First-principles data

CrRbSe2 [I-4m2, tetragonal] was studied in HSE, where its energy of formation equals -0.80 eV per atom.
Within SevenNet-l3i5 (machine-learned potential), CuHfRh2 [Fm-3m, cubic] is found to have an energy of formation of -0.67 eV per atom.
Al7Nb [P2/m, monoclinic] was studied in PET-OMAD-S (machine-learned potential), where its energy of formation equals -0.11 eV per atom.
Within r²SCAN+rVV10, HgMgTe2 [Cm, monoclinic] (remark: doubtful: it includes the strain energy of another functional's geometry) is found to have an energy of formation of -0.58 eV per atom.
Within DFT-LDA, ScHfMo4 [F-43m] is found to have an energy of formation of -0.09 eV per atom.
Hf2InN [P63/mmc, hexagonal] was studied in rev-vdW-DF2, where its energy of formation equals -1.14 eV per atom.
AgAu4Sn [F-43m, cubic] was studied in r²SCAN+rVV10, where its energy of formation equals 0.07 eV per atom.
Within r²SCAN, MgO2Zn [I41/amd, tetragonal] is found to have an energy of formation of -2.26 eV per atom.
Within GGA-PBEsol, CGeZr2 [R-3m, rhombohedral] is found to have an energy of formation of -0.85 eV per atom.
Within HSE, CHf2N3Zr2 [Cmmm, orthorhombic] (remark: doubtful: it includes the strain energy of another functional's geometry) is found to have an energy of formation of -1.67 eV per atom.
Within vdW-DF-cx, Ag2Ge2LaSr [P-3m1, trigonal] (remark: doubtful: it relaxed to a cell whose proportions differ from the given one's by over 8%) is found to have an energy of formation of -0.58 eV per atom.
AlS4W [C2/m, monoclinic] was studied in GGA-PBEsol, where its energy of formation equals -0.72 eV per atom.
Within TPSS, In2Al2AsBi3 [P-4m2] is found to have an energy of formation of 0.03 eV per atom.
strontium aluminosilicate (SrAl2Si2O8) [P-3, trigonal] was studied in GGA-PBEsol, where its energy of formation equals -3.05 eV per atom.
Within r²SCAN, GeNiZr half-Heusler is found to have an energy of formation of -0.86 eV per atom.
Within rev-vdW-DF2, CsI6LuRb2 [R3, rhombohedral] is found to have an energy of formation of -1.76 eV per atom.
Cu2Ta [I4/mmm, tetragonal] was studied in rSCAN (remark: doubtful: it includes the strain energy of another functional's geometry), where its energy of formation equals 0.11 eV per atom.
AlIr3Mn3Ta3Tl2 [Imm2, orthorhombic] was studied in r²SCAN+rVV10, where its energy of formation equals -0.10 eV per atom.
Al8Cu2RhTi [P422, tetragonal] was studied in GGA-PBEsol, where its energy of formation equals -0.24 eV per atom.
RbLiI2 [Cmcm] was studied in DFT-LDA, where its energy of formation equals -1.72 eV per atom.
BBaIr2P [I4mm, tetragonal] was studied in OFR2, where its energy of formation equals -0.75 eV per atom.
Within DFT-LDA, AgHf2Pd3 [P4mm, tetragonal] is found to have an energy of formation of -0.70 eV per atom.
Within r²SCAN+rVV10, Cd2Hg3Se8Zn3 [P3m1, trigonal] is found to have an energy of formation of -0.54 eV per atom.
Within BLYP, Sr2SnO3F2 [P4/nmm] (remark: doubtful: it includes the strain energy of another functional's geometry) is found to have an energy of formation of -2.84 eV per atom.
Zr6CSb [R-3] was studied in r²SCAN+rVV10, where its energy of formation equals -0.50 eV per atom.
L12 Pt3Ga [Pm-3m] was studied in PET-MAD-S 1.6 (machine-learned potential), where its energy of formation equals -0.47 eV per atom. In the lab, it shows a formation enthalpy of -165 kJ/mol (powder, direct synthesis calorimetry at 1373 K).
Within PBEsol+SOC, GaNTi2 MAX phase (remark: doubtful: it includes the strain energy of another functional's geometry) is found to have an energy of formation of -1.35 eV per atom.
Within DFT-LDA, Mg5SSe4 [Immm, orthorhombic] (remark: doubtful: it includes the strain energy of another functional's geometry) is found to have an energy of formation of -1.34 eV per atom.
Within HSE, As2BeP2Pb2Zn [P1, triclinic] is found to have an energy of formation of -0.08 eV per atom.
Within r²SCAN, LiSbSr [P4/nmm, tetragonal] is found to have an energy of formation of -1.13 eV per atom.
Within DFT-LDA, Al2KNaSi2 [P4mm, tetragonal] is found to have an energy of formation of -0.12 eV per atom.
Ba2LuO6Pd [Fm-3m, cubic] was studied in GGA-PBEsol, where its energy of formation equals -2.26 eV per atom.